Simulation summary

Compound, Symmetry, System, Method, Remark, Result, measured
Zn6PrLaSi4, No. 191, +1.2% biaxial strain in the (0001) plane, r2SCAN, -, density of states N(E) averaged over approximately EF ± 0.4 eV 0.664 states/eV per atom; spin polarisation in the vicinity of the Fermi level 35.48 %; maximum local spin moment 2.360 μ_B, -
MgO, Fm-3m, -, PBE, -, calculated band gap 4.5 eV, band gap = 7.7 eV (rock salt)
Co3VCa6O12, No. 5, -, PBE+U, -, net spin moment 0.1 μB/atom, -
Hf2SnGeO8, Cmmm, +1.5% biaxial strain in the (010) plane, mBJ, -, calculated band gap 3.4 eV, -
manganese dioxide (MnO2), No. 102, at 4 GPa, MACE-MPA-0 (machine-learned potential), -, V/N 10 Å3/atom, MnO2 (P42/mnm) at ambient pressure: volume = 9.21 Å³/atom (diffraction)
ordered Sn0.5Si0.5O2, No. 3, -, PBEsol0, -, calculated band gap 5.1 eV, -
W4SSe7, P3m1, -3% uniaxial strain along [11-20], PBE+D3(BJ), -, mean transverse strain ε_trans 0.478 %, -
Al3Co, Pm-3m, -, LDA, -, calculated band gap 0.0 eV, -
Hf3Si3N8, No. 6, -, MACE-MPA-0 (machine-learned potential), -, wavenumber of the lowest-lying optical phonon at the Brillouin zone centre (negative if imaginary) 49.58 cm⁻¹, -
ordered Si0.25Ge0.75C, No. 215, -1% uniaxial strain along [001], PBE0@PBE, -, calculated band gap 3.0 eV, -
ordered ZnS0.8Se0.2, No. 119, -2.4% biaxial strain in the (001) plane, r2SCAN, -, hole eff. mass (directional harmonic avg.) 0.402 m0; strain energy 7.311 meV atom⁻¹; average in-plane stress (σxx + σyy)/2 (tensile > 0) -2.326 GPa, -
Pd6MoZr, No. 25, -, PBE, -, theoretical density 10.86 g/cm^3; avg. NN distance rNN 2.739 Å; lattice constant a 4.597 Å; lattice constant b 5.565 Å; unit-cell parameter c 4.934 Å; mean distance between the palladium site and the 12 closest atoms 2.816 Å, -
AlYB2N4, No. 6, -, PBE0, -, calculated min. direct gap 3.171 eV, -
WHf3O8, No. 65, -1.5% biaxial strain in the (001) plane, PBE, -, V/N 12 Å3/atom, -
AlIn6P5As2, No. 160, -, LAK, doubtful: it includes the strain energy of another functional's geometry, E_f -0.5 eV per atom, -
rock-salt vanadium carbide, No. 225, -, AM05, -, density of states N(E) averaged over approximately EF ± 0.2 eV 0.537 states/eV per atom; ⟨vF⟩ 4.878 10⁵ m/s; VRH shear modulus G 224.7 GPa; VRH Young's modulus 548.4 GPa; C11 696.1 GPa; C12 141.8 GPa, "shear modulus = 159 GPa, Young's modulus = 430 GPa (cubic)"
AlInYN3, No. 156, "-3% biaxial strain in the (0001) plane, other dimensions held", B3LYP, -, calculated band gap 3.0 eV, -
indium monoselenide (InSe), -, 2D slab, LDA, -, calculated min. direct gap 1.776 eV, -
Ni5Ge3, No. 15, -, PBEsol, -, V/N 12 Å3/atom, -
ordered In0.75Ga0.25Sb0.5P0.5, No. 35, -, PET-OMAD-S (machine-learned potential), -, wavenumber of the lowest-lying optical phonon at the Brillouin zone centre (negative if imaginary) 41.08 cm⁻¹, -
berlinite (aluminum phosphate), -, -3% uniaxial strain along [11-20], PET-OMat-S (machine-learned potential), -, strain energy 2.527 meV atom⁻¹; applied uniaxial stress (σ > 0 for tension) -1.942 GPa, -
ordered Ta0.5Nb0.5P, No. 44, +1% uniaxial strain along [010], PBE, -, calculated band gap 0.0 eV, -
GeSi2N4, No. 160, "+2.4% uniaxial strain along [1-100], other dimensions held", PBE, -, CBM effective mass 0.38 m0, -
ReMoSe4, No. 187, -, PBE, -, density of states N(E) averaged over approximately EF ± 0.2 eV 0.613 states/eV per atom, -